Computed values

r²SCAN run on cubic cuprous nitride finished: V/N = 13.6 Å³ per atom; vs lab value: volume = 13.87 Å³/atom (diffraction)
r²SCAN run on CaNiSn3 (Cmmm) finished: V/N = 24.0 Å³ per atom